Crystal & Symmetry & Case & Method & Remark & Result & measured \\
\hline
cubic CrZr31N32 & Pm-3m & - & PBEsol & the magnetic order is undecided & net magnetic moment 0.03 μB/atom & - \\
LiSb3O8 & P21/c & (010) surface & r2SCAN & - & surface energy 1.48 J/m2 & - \\
CaGe2 & P63mc & (10-12) surface & r2SCAN & - & surface energy 0.87 J/m2 & - \\
pyrite-type GeN2 & Pa-3 & - & an optimally tuned hybrid with spin-orbit coupling & - & computed band gap 3.86 eV & - \\
LiSc16Co24Ir7 & C2/m & - & r2SCAN & - & shear modulus 55 GPa; Young's modulus 147 GPa & - \\
orthorhombic Ge2ON2 & Cmc21 & - & r2SCAN & - & volume 13.8 Å³/atom & volume = 13.68 Å³/atom (diffraction) \\
tetragonal ZrAsTe & P4/nmm & - & r2SCAN+rVV10 & - & volume 22.3 Å³/atom & - \\
monoclinic HfW2O8 & C2/c & - & DD-r2SCANH with spin-orbit coupling & - & excess of the least direct gap over the band gap by DD-r2SCANH 0.02 eV & - \\
cubic La3Ni3Sb4 & I-43d & - & r2SCAN & - & net magnetic moment 0.00 μB/atom & - \\
cubic PbTiO3 & Pm-3m & - & B3LYP & - & computed least direct gap 3.16 eV; density 8.10 g/cm³; energy above competing phases 85 meV/atom & PbTiO3 (P4mm): density = 7.9 g/cm³ (single crystal) \\
CoPt5 & P4/mmm & - & r2SCAN & - & volume 14.7 Å³/atom & - \\
ZnSn2O5 & Cmcm & - & r2SCAN & - & computed band gap 1.63 eV & - \\